crystal & symmetry & case & method & remark & result & experiment \\
\hline
monoclinic SrAuO$_2$ & #12 & - & r2SCAN+D4 & - & atomic volume 15.7 Å³/atom & - \\
trigonal TlPbGaH$_6$ & #156 & - & MS2 & - & atomic volume 13.5 Å³/atom & - \\
4H-SnS2 & P63mc & +1.5% shear strain between [1-100] and [11-20] & rVV10 & - & strain energy 0.684 meV/atom; stress in shear 0.617 GPa & - \\
orthorhombic Sr$_2$Au$_2$ZnSi$_5$ & #38 & +0.5% uniaxial strain along [100] & MACE-MPA-0 (machine-learned potential) & without LO-TO splitting & maximum zone-center phonon frequency (no LO-TO splitting) 324 cm⁻¹ & - \\
monoclinic Mg$_2$SiGe$_2$ & #8 & - & PBEsol & - & formation enthalpy 0.05 eV per atom & - \\
β-BeO & - & - & PBEsol & - & atomic volume 7.1 Å³/atom & volume = 6.97 Å³/atom (diffraction) \\
tetragonal Na$_2$SrSiO$_4$ & #121 & - & SOGGA11 & doubtful: it relaxed to a cell whose proportions differ from the given one's by over 8% & formation enthalpy -2.09 eV per atom & - \\
rhombohedral Sn$_4$CdSeTe$_4$ & #160 & - & HSE06 & - & atomic volume 30.8 Å³/atom & - \\
tetragonal Rh$_{10}$NiPt & #139 & - & r2SCAN+rVV10 & - & calculated E$_{gap}$ 0.00 eV & - \\
Li2TlGaTe4 & I-4 & -2% uniaxial strain along [001] & r²SCAN & - & low-frequency dielectric constant 11.5 & - \\
monoclinic CoFI & #11 & - & r²SCAN & - & total magnetic moment per atom 1.00 μB per atom & - \\
LiScSnPbO6 & R3 & - & r²SCAN & - & low-frequency dielectric constant 15.7 & - \\
trigonal Cd$_3$Zn$_3$S$_4$Se$_2$ & #156 & - & PET-MAD-S 1.6 (machine-learned potential) & without LO-TO splitting & maximum zone-center phonon frequency (no LO-TO splitting) 337 cm⁻¹ & - \\
GaSb & - & +2.25% shear strain between [110] and [001] & vdW-DF2 & - & strain energy 1.212 meV/atom; stress in shear 0.586 GPa & - \\
tetragonal Zr$_4$CuRh & #123 & - & r²SCAN & - & unit-cell edge length a 3.268 angstrom; length of lattice vector c 10.89 angstrom; density ρ 7.584 g/cm3; mean nearest-neighbour distance 2.856 angstrom; average distance between Cu and its 8 nearest neighbours 2.873 angstrom & - \\
Sb4TeSe5 & Cm & - & AM05 & - & calculated E$_{gap}$ 0.24 eV & - \\
trigonal GdSc$_3$In$_2$N$_6$ & #156 & - & PBEsol+SOC & - & largest on-site spin moment 6.722 Bohr magnetons; largest magnitude of the atomic orbital moment μ$_L$ 0.016 Bohr magnetons & - \\
tetragonal Ca$_4$CuZn & #123 & on the lattice of Ca4AuZn & PBEsol & - & electron-phonon resistivity at 300 K 20.5 μΩ-cm & - \\
hexagonal PdWP$_2$ & #194 & - & r²SCAN & - & DOS near E$_F$ (about ±0.2 eV) 0.213 states/eV per atom & - \\
monoclinic Mo$_2$SnPbO$_8$ & #4 & - & DD-RSH-CAM & - & calculated E$_{gap}$ 5.45 eV & - \\
cubic ordered Y$_3$Al$_{0.5}$Ga$_{0.5}$N & #225 & - & MACE-MPA-0 (machine-learned potential) & - & formation enthalpy -0.98 eV per atom & - \\
monoclinic LuWO$_4$ & #13 & at 20 GPa & PBEsol & without LO-TO splitting & maximum zone-center phonon frequency (no LO-TO splitting) 891 cm⁻¹ & - \\
monoclinic Ca$_5$VO$_6$ & #12 & +2% uniaxial strain along [010], other dimensions held & HSE06 & not the ground state & largest on-site spin moment 2.472 Bohr magnetons; strain energy 3.631 meV/atom; σ$_{uniaxial}$ (tensile > 0) 4.373 GPa & - \\
monoclinic ordered In$_{0.625}$Al$_{0.375}$N & #8 & - & r²SCAN & - & atomic volume 13.5 Å³/atom & - \\
hexagonal ZnTe & #181 & +2.25% uniaxial strain along [0001] & DD-RSH-CAM & - & calculated E$_{gap}$ 1.45 eV & unstrained ZnTe (F-43m): band gap = 2.26 eV \\
orthorhombic ordered Sn$_{0.25}$Ge$_{0.25}$Si$_{0.5}$O$_2$ & #71 & - & r²SCAN & without LO-TO splitting & maximum zone-center phonon frequency (no LO-TO splitting) 912 cm⁻¹ & - \\
tetragonal Sr$_3$Lu$_2$O$_5$Te & #123 & - & PBEsol & - & frequency of the lowest Γ-point optical mode (negative values denote imaginary frequencies) -93.18 cm⁻¹; E$_{onset}$ (α = 10 μm⁻¹) 3.431 eV; R at 589 nm 18.32 %; index of refraction at 589 nm 2.497; k at 589 nm 0.000; index of refraction at 193 nm 1.774 & - \\
orthorhombic ordered Mg$_{0.6}$Zn$_{0.2}$Cd$_{0.2}$ & #44 & at 2 GPa & LAK & - & DOS near E$_F$ (about ±0.2 eV) 0.262 states/eV per atom & - \\
cubic ScRu$_2$Ga & #225 & - & PBEsol+DMFT & - & largest paramagnetic-state d-shell local moment at long times 0.151 Bohr magnetons; max. d-shell μ$_{inst}$ 1.470 Bohr magnetons; quasiparticle mass enhancement factor m*/m$_b$ 1.188 & - \\
tetragonal LiNaMoSe$_4$ & #82 & - & r²SCAN & - & mean clamped-ion dielectric constant 4.347; isotropically averaged refractive index n(λ → ∞) 2.085 & - \\
LaBiO2Se & I4mm & - & PBEsol & - & mean clamped-ion dielectric constant 8.979; isotropically averaged refractive index n(λ → ∞) 2.997 & - \\
rhombohedral Na$_3$HgF$_6$ & #146 & at 12 GPa & optPBE-vdW & - & atomic volume 12.1 Å³/atom & - \\